Simulation summary

formula  space group  system  functional  result  experiment
AgZnInTe3  Cm  -  r²SCAN  net spin moment 0.00 μ_B/atom  -
ZnInGaO4  P21/m  (001) surface  r²SCAN  ionization energy 6.71 eV  -
W13Mo3  Amm2  -  RPBE  RPBE ΔE_ads(*H) -0.63 eV; RPBE ΔE_ads(*N) -1.68 eV; ΔE_H* − ΔE_N* (RPBE) 1.05 eV  -
Sr3GaN3  P63/m  -  HSE  computed min. direct gap 1.54 eV; computed band gap in the presence of spin-orbit coupling 1.43 eV  -
Li2ZrTeO6  R3  -  HSE  computed bandgap 4.90 eV  band gap = 4.08 eV
SrLaPd  Cmcm  (010)-oriented surface  RPA, on RPBE's structures  adsorption energy of CO in the random phase approximation -1.26 eV  -
NaGeSbTe3  P3m1  neutral vacancy on the Te sublattice (V_Te)  r²SCAN  change in net magnetic moment per vacancy 0.00 μB  -
Gd2MnAl4Si2  I4/mmm  (001)-oriented surface  r²SCAN  H2 adsorption energy ΔE_ads in the molecular state from r2SCAN -0.09 eV  -
Li2CuGe2  R-3m  (01-15)-oriented surface  r²SCAN  γ_surf 0.37 J/m²  -
TiS  P63/mmc  -  r²SCAN  ΔHf -1.59 eV atom⁻¹  formation enthalpy = -269.8 kJ/mol (thermochemical tables of Kubaschewski et al.)
Ca5Si3  I4/mcm  -  GGA-PBEsol  compression modulus 43 GPa  -
La4Sb3  I-43d  -  r²SCAN+rVV10  mass density 6.75 g/cc; energy relative to competing phases -2 meV atom⁻¹; atomization energy per atom 4.95 eV atom⁻¹; D(EF) 1.14 per eV per atom  -
Ru2IrO6  P321  (01-11)-oriented surface  r²SCAN  γ_surf 1.55 J/m²  -
ScCuPb  P63mc  -  r²SCAN  compression modulus 84 GPa  -
Cu5O2(AsO4)2  P-1  -  r²SCAN+U  computed min. direct gap 1.98 eV; computed band gap in the presence of spin-orbit coupling 1.96 eV  -
GeAs4Te7  P-3m1  -  r²SCAN+D4  Te vacancy formation energy E_vac at the surface 1.12 eV  -